Calculated properties

AlNbO₄ (space group I4₁md, #109), temperature: 300
functional: Boltzmann equation in r²SCAN
mean lattice thermal conductivity at 300 K by the Boltzmann equation in r2SCAN: 6.50 W/(m K)
lattice thermal conductivity in r2SCAN at 300 K in the worst direction: 5.50 W/(m K)
ratio of the best direction's lattice thermal conductivity to the worst's at 300 K by the Boltzmann equation in r2SCAN: 1.28
mean width of the phonons, as a share of their frequency, at 300 K by the Boltzmann equation in r2SCAN: 3.29 %
share of the lattice thermal conductivity that is tunnelling between modes at 300 K by the Boltzmann equation in r2SCAN: 10.31 %
lab value: AlNbO4 (C2/m): thermal conductivity = 2 W/(m K) (polycrystal, 90.6% dense, 298 K, laser flash with DSC heat capacity)

MgAlPS (space group R3m, #160)
functional: a fit to the RPA's screening (on r²SCAN's bands)
inverse range of the screening: 1.19 Å⁻¹

CaLaO2 (space group R-3m)
functional: r²SCAN
shear modulus: 69 GPa
Young's modulus: 174 GPa

LaTaO4 (space group C2/c)
functional: r²SCAN
remark: without LO-TO splitting
highest zone-center phonon frequency: 803 cm⁻¹
lab value: LaTaO4 (P21/c): highest zone-centre phonon = 832 cm⁻¹ (polycrystal, 97.5% dense, infrared reflectivity fit)

(101)-oriented AgCu₄CdSn₂Te₄Se₄ surface (space group P4̄2m, #111)
functional: GGA-PBEsol
surface energy: 0.41 J/m²

TiSnGe₂Se₆ (space group R3, #146)
functional: r²SCAN+rVV10
exfoliation energy: 18.0 meV/Å²

CsInSb₄ (space group C2, #5)
functional: r²SCAN
formation energy: -0.32 eV per atom

BeSi₂S (space group R3m, #160)
functional: r²SCAN
shear modulus: 61 GPa
Young's modulus: 148 GPa

MgAl₂SiAs₄ (space group Pmn2₁, #31)
functional: r²SCAN
bulk modulus: 71 GPa

LaCu₂O₄ (space group I4₁/a, #88)
functional: r²SCAN+U
shear modulus: 53 GPa
Young's modulus: 142 GPa

InWO₄ (space group C2/m, #12)
functional: r²SCAN with independent particles and G0W0's gap, at 589 nm
birefringence at 589 nm, if that lies below the direct gap: 0.625
refractive index at 589 nm, if that lies below the direct gap: 2.48

Ba₂C₁₂HF (space group P6̄m2, #187)
functional: r²SCAN
shear modulus: 84 GPa
Young's modulus: 210 GPa